Simulation summary

compound  space group  case  theory  remark  result  lab value
MnP-type WP  Pnma  (100) surface, 11.5 Å film  PBE+rVV10L  -  density of electronic states g(E) within roughly 0.2 eV on either side of the Fermi level 0.494 states/eV per atom  -
L10 PtPd  P4/mmm  substitutional Pb on the Pt site, -0.5% equibiaxial strain parallel to (001), Pb doping level 12.5%  DFT-PBEsol  -  unit-cell edge length a 2.738 angstrom; length of lattice vector c 4.012 angstrom; average of the 12 shortest interatomic distances from the doping site 2.799 angstrom; relative change in volume per atom 2.434 %  -
rutile-type SiO2  -  (110) surface plane, slab thickness = 15.0 Å  hybrid DFT (HSE06)  -  theoretical direct band gap 5.556 eV  bulk SiO2 (P42/mnm): optical gap 8.75 eV (single crystal, 290 K, optical absorption threshold)
ordered Mo0.5W0.5O3  P-1  -  PBE+rVV10L+U  doubtful  reciprocal of the direction-averaged inverse hole effective mass 3.972 m0  -
C3 Nb1 Ta1 W1  I4mm  neutral W-on-Ta antisite defect, relative to the pure elements, supercell of 30 atoms  DFT (r2SCAN)  doubtful: it includes the strain energy of another functional's geometry  formation enthalpy 1.77 eV  -
RuCoNiGe6  P3m1  In substituting for Ge (next to 1 Co, 6 Ge and 3 Ru), 1 in 24  SevenNet-0 (machine-learned potential)  -  substitution energy -0.08 eV  -
face-centered cubic Ru  -  (001) surface plane, slab thickness = 16.9 Å  DFT-PBEsol  -  density of electronic states g(E) within roughly 0.2 eV on either side of the Fermi level 1.276 states/eV per atom  -
Cu  Fm-3m  (111) surface, 4.2 Å film  SevenNet-0 (machine-learned potential)  -  specific surface energy 1.29 J/m^2  Cu (Fm-3m): mean surface energy 1.65 J/m² (solid-vapour)
Bi1 S1 Sc1 Se1 Te1  -  neutral missing Se atom (next to 2 Bi and 1 Sc) in a sheet, relative to the pure elements, supercell of 20 atoms  PET-OMAD-S (machine-learned potential)  -  formation enthalpy 1.85 eV  -
rock-salt HfN  Fm-3m  -  DFT-PBEsol  -  E_f -1.98 eV per atom  formation enthalpy -1.91 eV/atom (B1, 298 K)
As2 Bi1 O8 Sb1  Pm  -  SevenNet-l3i5 (machine-learned potential)  -  cell volume per atom 15.8 A^3/atom  -
Mo1 Se1 Te1  P63mc  two-dimensional (2D) nanosheet, number of layers: 4  vdW-DF-C09  doubtful  work function 3.48 eV  -
ordered Zn0.5Hg0.5S0.5Te0.5  P3m1  (11-20) surface plane, slab thickness = 8.6 Å  HSE06+D3(BJ)  -  valence band maximum below the vacuum level 6.08 eV  -
SnSi4C5  I-4m2  neutral Sn vacancy, 50-atom cell, from the pure elements  MACE-MPA-0 (machine-learned potential)  -  formation enthalpy 2.36 eV  -
2H delafossite AgInO2  -  -  DFT-PBEsol  doubtful: the gap is so narrow that the bands may be inverted  reciprocal of the direction-averaged inverse hole effective mass 1.175 m0  -
Co3 Ni5 Sn4 V4  P-43m  -  AM05  doubtful: it includes the strain energy of another functional's geometry  mixing energy relative to VCo2Sn and VNi2Sn in the Fm-3m structure 6.907 meV/atom  -